Calculated properties

We ran r2SCAN meta-GGA on Lu₂ZnO₄ (C2/m, monoclinic) and found that its ω_max is 753 cm⁻¹, its frequency of the highest longitudinal optical (LO) mode at the Γ point is 753 cm⁻¹, its average phonon frequency ⟨ω⟩ is 309 cm⁻¹, its θD (from mean phonon frequency) is 592 K, its width of the widest forbidden frequency range between phonon bands is 20 cm⁻¹ and its energy of zero-point lattice vibrations is 57.4 meV/atom.
When Ca2CuFeO3S (P4/nmm) is calculated with r2SCAN meta-GGA (remark: without LO-TO splitting), the highest Γ-point phonon frequency is 672 cm⁻¹.
When In2F3 (C2/m) is calculated with HSE06 with spin–orbit coupling, the σ/τ at zero doping and T = 900 K is 0.00013 ×10¹⁸ per Ω m s.
When AgAlGeO₄ (I4̄, tetragonal) is calculated with r2SCAN meta-GGA, the one-dimensional r.m.s. amplitude of vibration of silver atoms at 298 K is 0.134 angstrom, the one-dimensional r.m.s. amplitude of vibration of aluminum atoms at 298 K is 0.085 angstrom, the one-dimensional r.m.s. amplitude of vibration of germanium atoms at 298 K is 0.086 angstrom and the one-dimensional r.m.s. amplitude of vibration of oxygen atoms at 298 K is 0.106 angstrom.
When LiP₅ (Pna2₁, orthorhombic) is calculated with r2SCAN meta-GGA, the ω_max is 497 cm⁻¹, the average phonon frequency ⟨ω⟩ is 283 cm⁻¹, the θD (from mean phonon frequency) is 542 K, the width of the widest forbidden frequency range between phonon bands is 50 cm⁻¹, the energy of zero-point lattice vibrations is 52.6 meV/atom and the cv at 298 K is 0.775 J/g·K.
We ran r2SCAN meta-GGA on LiSmO₂ (P2₁/c, monoclinic) (at T = 300 K) and found that its frequency at which the normalised accumulated lattice thermal conductivity for 100 nm crystallites reaches 50% is 65 cm⁻¹ and its frequency at which the normalised accumulated lattice thermal conductivity for 100 nm crystallites reaches 90% is 398 cm⁻¹.
We ran r2SCAN meta-GGA on La₆Sn₃O₂ (I4/mmm, tetragonal) and found that its a-axis resistivity at 300 K is 61 μΩ cm and its ρc(300 K) is 440 μΩ cm.
We ran r2SCAN meta-GGA on pyrochlore Dy₂Tc₂O₇ (at T = 300 K) and found that its phonon frequency below which 50% of the heat is carried is 51 cm⁻¹ and its phonon frequency below which 90% of the heat is carried is 190 cm⁻¹.
We ran r2SCAN+rVV10 and r2SCAN on BiSe2 (C2/m) and found that its position of the strongest infrared absorption band is 57 cm⁻¹, its intensity of the strongest IR band is 405 km/mol, its IR intensity summed over all modes is 994 km/mol and its maximum polar LO phonon wavenumber is 193 cm⁻¹.
We ran r2SCAN meta-GGA on α-barium hexafluorozirconate and found that its dimensionless Fröhlich coupling strength for electrons is 13.5 and its mean polar LO phonon energy is 40 meV.
We ran r2SCAN meta-GGA on β-manganese(II) sulfide (F4̄3m, cubic) (remark: without LO-TO splitting) and found that its highest Γ-point phonon frequency is 286 cm⁻¹. Experimentally, MnS (rock salt, Fm-3m) has a highest zone-centre phonon of 185 cm⁻¹ (infrared reflectance).
When barium cobalt vanadate (BaCo₂V₂O₈) (R3̄, rhombohedral) is calculated with r2SCAN+U (remark: without LO-TO splitting), the highest Γ-point phonon frequency is 949 cm⁻¹.
We ran HSE06 hybrid DFT on holes in PrBr3 (P63/m) and found that its thermoelectric power at 600 K and a carrier density of 1e+18 cm⁻³ is 809 μV/K, its thermoelectric power at 600 K and a carrier density of 1e+19 cm⁻³ is 611 μV/K, its thermoelectric power at 600 K and a carrier density of 1e+20 cm⁻³ is 413 μV/K and its thermoelectric power at 600 K and a carrier density of 1e+21 cm⁻³ is 216 μV/K.
We ran r2SCAN with spin–orbit coupling on AgCd2GaO4 (I-42m) (remark: The undoped crystal's own electrons and holes change the coefficient by 10 μV/K or more up to 10²⁰ per cm³ at 300 K, up to 10²¹ at 600 K and up to 10²¹ at 900 K, and the second set's often at heavier doping and lower temperature too. Those values, of which some even have their sign reversed, hang on the overlap, and on giving electrons and holes the same relaxation time. r2SCAN can close a real gap. HSE06 gives these bands a gap of 1.07 eV) and found that its conductivity-to-relaxation-time ratio (undoped, a direction, 300 K) is 1.7 ×10¹⁸ per Ω m s, its conductivity-to-relaxation-time ratio (undoped, a direction, 600 K) is 4.4 ×10¹⁸ per Ω m s, its conductivity-to-relaxation-time ratio (undoped, a direction, 900 K) is 7.7 ×10¹⁸ per Ω m s, its intrinsic σ/τ along c at 300 K is 2.2 ×10¹⁸ per Ω m s, its intrinsic σ/τ along c at 600 K is 5.0 ×10¹⁸ per Ω m s and its intrinsic σ/τ along c at 900 K is 8.2 ×10¹⁸ per Ω m s.
We ran r2SCAN+U on CeNbO4 (C2/c) (at 300 K) and found that its cubic anharmonic force as a percentage of the harmonic force at classical thermal displacements is 15, its percent 4-phonon contribution to τ⁻¹ of heat-carrying phonons is 15 and its percent of lattice heat conduction due to interband phonon tunneling is 14.
We ran r2SCAN+rVV10 on GaS (C2/m) (at 300 K) and found that its median speed of heat-carrying phonons along the lowest-κ direction is 0.91 km/s and its median heat-carrier lifetime in the least thermally conductive direction is 41 ps.